Computed values

At the r²SCAN+rVV10 level, Ge<sub>2</sub>InSbSe<sub>5</sub> (R3m, #160) shows a mean atomic volume of 25 Å³/atom.

According to PBEsol, NiSi2 (Fm-3m) (+2% uniaxial strain along [111]) has a mean atomic volume of 13 Å³/atom. When unstrained NiSi2 (Fm-3m) is measured, the volume is 13.17 Å³/atom (diffraction).

At the bond-order (force field) level, Cd<sub>6</sub>Te<sub>5</sub>Se (P31m, #157) (+1.6% biaxial strain in the (0001) plane) shows a mean atomic volume of 34 Å³/atom.

At the r2SCAN level, rock-salt YN (+0.8% biaxial strain in the (001) plane) shows a mean atomic volume of 15 Å³/atom. In experiments on unstrained YN (Fm-3m), the volume is 14.50 Å³/atom (diffraction).

At the optB88-vdW level, ordered CoGe<sub>0.25</sub>Si<sub>0.75</sub> (P2<sub>1</sub>, #4) shows a mean atomic volume of 12 Å³/atom.

At the PBE level, Li16Sb2N8O (R-3) (at 6 GPa) shows a mean atomic volume of 9 Å³/atom.

According to PET-MAD-S 1.6 (machine-learned potential), rock-salt NbN has a mean atomic volume of 11 Å³/atom. In the lab, NbN (Fm-3m) shows a volume of 10.47 Å³/atom (diffraction).

According to r²SCAN+D4, LiOH (P4/nmm, #129) (-2% biaxial strain in the (001) plane) has a mean atomic volume of 8 Å³/atom. Experiment gives unstrained LiOH (P4/nmm) a volume of 9.08 Å³/atom (diffraction).

At the r²SCAN+rVV10 level, LaYNb2O8 (C2) (-1.5% uniaxial strain along [010]) shows a mean atomic volume of 13 Å³/atom.

At the PBEsol level, TaFeSr<sub>2</sub>O<sub>6</sub> (P4/mmm, #123) (+1% uniaxial strain along [100]) shows a mean atomic volume of 12 Å³/atom. In the lab, unstrained TaFeSr2O6 (P21/c) shows a volume of 12.57 Å³/atom (diffraction).

At the PET-OMat-S (machine-learned potential) level, PtTe (Fm-3m, #225) shows a mean atomic volume of 22 Å³/atom. Experimentally, PtTe (P63/mmc) has a volume of 19.93 Å³/atom (diffraction).

At the PBEsol level, Pb3ZrTi2O9 (Cmmm) (at 2.5 GPa) shows a mean atomic volume of 13 Å³/atom.